With r2SCAN meta-GGA, we obtain for TaMo2B2 [P4/mbm, tetragonal] a formation energy of -0.50 eV per atom.
Calculations on a neutral Pt interstitial in ScPt5Si [P4/mmm, tetragonal] (28-atom cell) with r2SCAN meta-GGA yield a largest shift of a host atom of 0.145 Å.
With r2SCAN meta-GGA, we obtain for Pb replacing Bi in La5Cu2Bi [I4/mcm, tetragonal] (1 in 4) a substitution energy of 0.62 eV.
With r2SCAN+SOC, we obtain for a (100)-oriented surface of U2W [I4/mmm, tetragonal] (5.1 Å film) (remark: doubtful: it includes the strain energy of another functional's geometry) a surface energy of 2.44 J/m².
Calculations on a neutral Te vacancy (site 2 of 3) in ordered PbSe0.375Te0.625 [Pmm2, orthorhombic] (32-atom cell, from the pure elements) with HSE06 hybrid DFT yield a formation energy of 2.18 eV.
Experimentally, SrCaPb (Pnma) has a = 8.509, b = 5.189, c = 9.74 Å (single crystal, single-crystal X-ray diffraction, on the paper's own axes). With r2SCAN meta-GGA, we obtain for SrCaPb [Pnma, orthorhombic] a lattice constant a of 8.515 Å, a lattice constant b of 5.209 Å and a lattice constant c of 9.665 Å.
Calculations on Ta3WC3 [R3m] with r2SCAN meta-GGA yield a theoretical band gap of 0.00 eV.
With r2SCAN meta-GGA, we obtain for Sn replacing Sb (next to 3 Al and 1 In) in ordered In0.2Ga0.2Al0.6Sb [Cm, monoclinic] (20% Sn) a lattice constant a of 23.13 Å, a lattice constant b of 4.360 Å, a lattice constant c of 6.297 Å, a mean distance from the doped site to its 4 nearest neighbours of 2.717 Å and a change in volume per atom of 0.243 %.